Computed values

crystal	space group	method	ΔEf [eV atom⁻¹]	lab value
monoclinic lead titanium tungsten oxide (PbTiWO6)	P2_1/c, #14	r2SCAN	-2.5	-
tetragonal gallium telluride (Ga2Te5)	P4/mcc, #124	r2SCAN+rVV10	-0.2	-
monoclinic BeGe4O9	P2_1/m, #11	HSE06	-1.8	-
AcCuO2	R-3m	r2SCAN+U	-2.5	-
orthorhombic silver gold tantalum sulfide (Ag2AuTaS4)	Pmn2_1, #31	r2SCAN+rVV10	-0.5	-
Ga3Rh5O12	P1	r2SCAN	-1.3	-
Pt2TiO6	Pbcn	r2SCAN+U	-1.6	-
orthorhombic rhodium oxide (RhO2)	Pbcn, #60	r2SCAN+rVV10	-1.0	RhO2 (P42/mnm): formation enthalpy = -245 kJ/mol (extrapolated from measurements at 850 to 1,050 K, at 298 K, from a solid-state electrochemical cell's emf)
cubic Mg3SiN	Pm-3m, #221	PBEsol	-0.4	-
cubic intermetallic Li2PdAu	Fm-3m, #225	r2SCAN	-0.5	-
triclinic Fe2CoAs2P4	P-1, #2	r2SCAN	-0.4	-
orthorhombic intermetallic BaPb2	Pnma, #62	r2SCAN	-0.6	-
monoclinic lead telluride (Pb2Te3)	C2/c, #15	r2SCAN+rVV10	-0.3	-
rhombohedral magnesium hafnium sulfide (MgHfS3)	R3c, #161	r2SCAN	-1.7	-
orthorhombic cesium niobium oxide (CsNb3O8)	Cmcm, #63	HSE06	-2.7	-
tetragonal lithium calcium nickel nitride (LiCa2NiN2)	P-4m2, #115	r2SCAN	-0.7	-
monoclinic ZrSi2O6	C2/c, #15	r2SCAN	-3.2	-
monoclinic iridium antimonide (IrSb2)	P2_1/c, #14	r2SCAN+rVV10	-0.4	-
monoclinic copper iron aluminum oxide (Cu2FeAlO4)	P2/c, #13	r2SCAN+U	-1.8	-
rhombohedral tantalum carbide (Ta4C3)	R3m, #160	r2SCAN	-0.7	-
monoclinic Te3Se4	C2/c, #15	r2SCAN+rVV10	0.1	-
tetragonal copper gold niobium telluride (Cu2AuNbTe4)	P-42m, #111	r2SCAN+rVV10	-0.3	-
orthorhombic HfZrOsPdSb2	Pmm2, #25	r2SCAN	-0.8	-
rhombohedral lithium calcium oxide (Li2Ca3O4)	R-3m, #166	HSE06	-2.6	-
tetragonal tantalum vanadium oxide (Ta9VO25)	I-4, #82	HSE06	-2.9	-
orthorhombic calcium lanthanum indium telluride (Ca2LaInTe4)	Cmmm, #65	r2SCAN	-1.6	-
Fe7GaTe8	C2	r2SCAN	-0.1	-
tetragonal silver beryllium tin telluride (Ag2BeSnTe4)	I-4, #82	HSE06+D3	-0.2	-
Bi2FeGaO6	R3	r2SCANh	-1.6	-
orthorhombic GeClF	Pnma, #62	r2SCAN	-1.5	-
cubic intermetallic Cu4InSn	F-43m, #216	r2SCAN	0.0	-
cubic K2Tl2Al3Si3O12Cl	P23, #195	r2SCAN	-2.8	-